Computed values

r2SCAN run on DyFeC (P42/mmc) (remark: 4f moments left out) finished: largest local moment = 2.01 Bohr magnetons, saturation magnetic polarisation J_s = 0.00 T, unsigned degree of spin polarisation at E_F = 0.00 %, energy advantage of parallel spin alignment over the best alternative arrangement = -198 meV per magnetic atom
r2SCAN+U run on Li8Mn3GeO9 (Cm) (remark: the magnetic order is undecided) finished: largest local moment = 3.94 Bohr magnetons, saturation magnetic polarisation J_s = 0.26 T, energy advantage of parallel spin alignment over the best alternative arrangement = -145.1 meV per magnetic atom
r2SCAN run on WRe2Fe8Be4Si (P4/mmm) finished: largest local moment = 2.14 Bohr magnetons, saturation magnetic polarisation J_s = 0.00 T, unsigned degree of spin polarisation at E_F = 0.00 %, energy advantage of parallel spin alignment over the best alternative arrangement = -34 meV per magnetic atom
r2SCAN run on AlCr₂SnTi₄ (P4̄m2) finished: largest local moment = 3.25 Bohr magnetons, saturation magnetic polarisation J_s = 0.08 T, unsigned degree of spin polarisation at E_F = 78 %
r2SCAN+U run on hexagonal FeInO₃ (P6₃/mmc) finished: largest local moment = 3.84 Bohr magnetons, saturation magnetic polarisation J_s = 0.00 T, energy advantage of parallel spin alignment over the best alternative arrangement = -190 meV per magnetic atom
r2SCAN+U run on Cu4Si3O10 (I41/amd) finished: largest local moment = 0.71 Bohr magnetons, saturation magnetic polarisation J_s = 0.00 T, energy advantage of parallel spin alignment over the best alternative arrangement = -6 meV per magnetic atom
r2SCAN+U run on CrCuFeO₃ (P2₁/m) (remark: the magnetic order is undecided) finished: largest local moment = 3.41 Bohr magnetons, saturation magnetic polarisation J_s = 0.27 T, energy advantage of parallel spin alignment over the best alternative arrangement = -24 meV per magnetic atom
r2SCAN+U run on CsFe₃O₆Sr (P2₁) finished: largest local moment = 3.69 Bohr magnetons, saturation magnetic polarisation J_s = 0.00 T, energy advantage of parallel spin alignment over the best alternative arrangement = -311 meV per magnetic atom
r2SCAN+U run on Mg₃O₄V (P4/mmm) finished: largest local moment = 2.17 Bohr magnetons, saturation magnetic polarisation J_s = 0.00 T, energy advantage of parallel spin alignment over the best alternative arrangement = -205 meV per magnetic atom
r2SCAN+rVV10 run on FeLiSe₂ (P4₂/mcm) finished: largest local moment = 3.43 Bohr magnetons, saturation magnetic polarisation J_s = 0.00 T, energy advantage of parallel spin alignment over the best alternative arrangement = -380 meV per magnetic atom
r2SCAN run on BiGdO₃ (P6₃/mmc) (remark: the magnetic order is undecided) finished: largest local moment = 6.81 Bohr magnetons, saturation magnetic polarisation J_s = 0.97 T, energy advantage of parallel spin alignment over the best alternative arrangement = 0.0 meV per magnetic atom
r2SCAN run on Mg₃N₃Ti (P6₃/mmc) (remark: the magnetic order is undecided) finished: largest local moment = 0.71 Bohr magnetons, saturation magnetic polarisation J_s = 0.14 T, unsigned degree of spin polarisation at E_F = 90 %, energy advantage of parallel spin alignment over the best alternative arrangement = 0.0 meV per magnetic atom
r2SCANh run on GeO₄Tc (Cmmm) finished: largest local moment = 1.67 Bohr magnetons, saturation magnetic polarisation J_s = 0.00 T
r2SCAN run on CaNbO₆TiY (Cc) finished: largest local moment = 0.59 Bohr magnetons, saturation magnetic polarisation J_s = 0.20 T, unsigned degree of spin polarisation at E_F = 100 %, energy advantage of parallel spin alignment over the best alternative arrangement = 12 meV per magnetic atom
r2SCAN run on O₃PbTc (R3̄c) finished: largest local moment = 1.53 Bohr magnetons, saturation magnetic polarisation J_s = 0.00 T, energy advantage of parallel spin alignment over the best alternative arrangement = -315 meV per magnetic atom
r2SCAN run on IrMnNiSnV₄ (P1) finished: largest local moment = 3.90 Bohr magnetons, saturation magnetic polarisation J_s = 0.09 T, unsigned degree of spin polarisation at E_F = 3 %
r2SCAN+rVV10 run on CoNb2Mo2S8 (Imm2) finished: largest local moment = 2.25 Bohr magnetons, saturation magnetic polarisation J_s = 0.00 T, energy advantage of parallel spin alignment over the best alternative arrangement = -29.1 meV per magnetic atom
r2SCAN run on Bi₅Fe₇O₁₈ (C2) finished: largest local moment = 3.89 Bohr magnetons, saturation magnetic polarisation J_s = 0.14 T, energy advantage of parallel spin alignment over the best alternative arrangement = -256 meV per magnetic atom
r2SCAN+rVV10 run on O₇RuY₂ (P4/mbm) finished: largest local moment = 0.86 Bohr magnetons, saturation magnetic polarisation J_s = 0.00 T, unsigned degree of spin polarisation at E_F = 83 %, energy advantage of parallel spin alignment over the best alternative arrangement = 15 meV per magnetic atom
r2SCAN+rVV10 run on AsKMn (P4/nmm) finished: largest local moment = 4.06 Bohr magnetons, saturation magnetic polarisation J_s = 0.00 T, energy advantage of parallel spin alignment over the best alternative arrangement = -386 meV per magnetic atom; vs experiment: ordered moment 4.03 μB (powder, for Mn, 14 K, neutron diffraction)
r2SCAN run on O₄Ru₃ (C222₁) finished: largest local moment = 0.77 Bohr magnetons, saturation magnetic polarisation J_s = 0.00 T, unsigned degree of spin polarisation at E_F = 0.00 %
r2SCAN run on Co₂Mn₃Y (Cmmm) finished: largest local moment = 3.72 Bohr magnetons, saturation magnetic polarisation J_s = 0.57 T, unsigned degree of spin polarisation at E_F = 36 %, energy advantage of parallel spin alignment over the best alternative arrangement = -26 meV per magnetic atom
r2SCAN+U run on zincochromite (zinc chromite) finished: largest local moment = 2.43 Bohr magnetons, saturation magnetic polarisation J_s = 0.00 T, energy advantage of parallel spin alignment over the best alternative arrangement = -25 meV per magnetic atom
r2SCAN run on Mn4Cu2Au2N (I4/mmm) finished: largest local moment = 3.66 Bohr magnetons, saturation magnetic polarisation J_s = 0.00 T, unsigned degree of spin polarisation at E_F = 0.00 %, energy advantage of parallel spin alignment over the best alternative arrangement = -60 meV per magnetic atom